We ran r²SCAN on VNiPd<sub>14</sub> in P4/mmm and found that its formation energy from the elements is -0.1 eV/atom.
We ran r²SCAN on TiAu<sub>3</sub>Zn in C2/m and found that its formation energy from the elements is -0.3 eV/atom.
We ran r²SCAN on MoNi<sub>4</sub>Rh in F-43m and found that its formation energy from the elements is 0.0 eV/atom.
When Ba<sub>2</sub>AgSn in Fm-3m is calculated with r²SCAN, the formation energy from the elements is -0.5 eV/atom.
When BaZn<sub>2</sub>As<sub>2</sub> in Fddd is calculated with r2SCAN+rVV10, the formation energy from the elements is -0.8 eV/atom.
We ran r²SCAN on PdCuAuGa in Pmmm and found that its formation energy from the elements is -0.3 eV/atom.
When Sc<sub>3</sub>HfIn in P2<sub>1</sub>/m is calculated with r²SCAN, the formation energy from the elements is -0.2 eV/atom.
We ran r2SCAN+rVV10 on LaCeH<sub>2</sub>I<sub>4</sub> in P-6m2 and found that its formation energy from the elements is -1.5 eV/atom.
Experiment gives HfPd (Cmcm) a formation enthalpy of -134.8 kJ/mol (high-temperature mixing calorimetry at 1400 K). When HfPd in Cmcm is calculated with r²SCAN, the formation energy from the elements is -0.7 eV/atom.
When Hf<sub>3</sub>Pd<sub>12</sub>Ga in P4/mmm is calculated with r²SCAN, the formation energy from the elements is -0.8 eV/atom.
When C<sub>9</sub>H<sub>8</sub>F<sub>7</sub>NSi in P-1 is calculated with r2SCAN+rVV10, the formation energy from the elements is -0.7 eV/atom.
We ran r²SCAN on LaAgGa in C2/m and found that its formation energy from the elements is -0.5 eV/atom.